Volume, by material and method

### Na4ZrMo4O16 (I41/a)
| source | value | notes |
|---|---|---|
| measured | 14.21 Å³/atom | diffraction |
| r2SCAN meta-GGA | 14.19 Å³/atom | calculated |

### TlC4N4H2 (C2/c)
| source | value | notes |
|---|---|---|
| measured | 12.35 Å³/atom | 100 K, diffraction |
| r2SCAN+rVV10 | 11.98 Å³/atom | calculated |
| r2SCAN meta-GGA | 12.76 Å³/atom | calculated |

### orthorhombic Ag2SO4
| source | value | notes |
|---|---|---|
| measured | 13.40 Å³/atom | diffraction |
| HSE06 hybrid DFT | 14.21 Å³/atom | calculated |
| GGA-PBEsol | 13.48 Å³/atom | calculated |
| PBE0 | 14.13 Å³/atom | calculated |
| GGA-PBE | 14.74 Å³/atom | calculated |
| r2SCAN meta-GGA | 13.68 Å³/atom | calculated |

### Sm2Mn3Cu9P7 (P-6)
| source | value | notes |
|---|---|---|
| measured | 14.62 Å³/atom | 173 K, diffraction |
| r2SCAN meta-GGA | 14.34 Å³/atom | calculated |

### C10H23NOZn (P-1)
| source | value | notes |
|---|---|---|
| measured | 8.55 Å³/atom | 100 K, diffraction |
| HSE06+D3 | 8.167 Å³/atom | calculated |
| SevenNet-l3i5+D3(BJ) (machine-learned potential) | 7.97 Å³/atom | calculated |
| r2SCAN+rVV10 | 7.92 Å³/atom | calculated |

### Rb8ThMo6O24 (C2/c)
| source | value | notes |
|---|---|---|
| measured | 18.09 Å³/atom | 293 K, diffraction |
| r2SCAN meta-GGA | 18.2 Å³/atom | calculated |

### perovskite LaPdO3
| source | value | notes |
|---|---|---|
| measured | 12.86 Å³/atom | diffraction |
| r2SCAN+rVV10 | 12.88 Å³/atom | calculated |
| r2SCANh | 12.93 Å³/atom | calculated |
| GGA-PBE | 13.31 Å³/atom | calculated |
| r2SCAN meta-GGA | 13.01 Å³/atom | calculated |

### HfFe6Ge6 (P6/mmm)
| source | value | notes |
|---|---|---|
| measured | 13.47 Å³/atom | diffraction |
| measured | 13.48 Å³/atom | diffraction |
| r2SCAN meta-GGA | 13.81 Å³/atom | calculated |
| PET-OMat-S (machine-learned potential) | 13.72 Å³/atom | calculated |
| GGA-PBEsol | 13.06 Å³/atom | calculated |
| MACE-MPA-0 (machine-learned potential) | 13.79 Å³/atom | calculated |
| GGA-PBE | 13.76 Å³/atom | calculated |

### CsAs (P-62m)
| source | value | notes |
|---|---|---|
| measured | 37.44 Å³/atom | diffraction |
| r2SCAN+rVV10 | 37.07 Å³/atom | calculated |

### monoclinic CaSi2O5
| source | value | notes |
|---|---|---|
| measured | 10.00 Å³/atom | diffraction |
| PBE0 | 10.04 Å³/atom | calculated |
| r2SCAN meta-GGA | 10.04 Å³/atom | calculated |
| GGA-PBE | 10.36 Å³/atom | calculated |
| DFT-LDA | 9.76 Å³/atom | calculated |
| HSE06 hybrid DFT | 10.05 Å³/atom | calculated |

### L10 FePt (P4/mmm)
| source | value | notes |
|---|---|---|
| measured | 13.70 Å³/atom | diffraction |
| measured | 13.80 Å³/atom | diffraction |
| GGA-PBE | 13.99 Å³/atom | calculated |
| HSE06 hybrid DFT | 14.17 Å³/atom | calculated |
| GGA-PBEsol | 13.41 Å³/atom | calculated |
| r2SCAN meta-GGA | 13.91 Å³/atom | calculated |
| PBE0 | 14.28 Å³/atom | calculated |

### Pu5Ir3 (I4/mcm)
| source | value | notes |
|---|---|---|
| measured | 21.70 Å³/atom | diffraction |
| measured | 21.39 Å³/atom | diffraction |
| r2SCAN meta-GGA | 22.42 Å³/atom | calculated |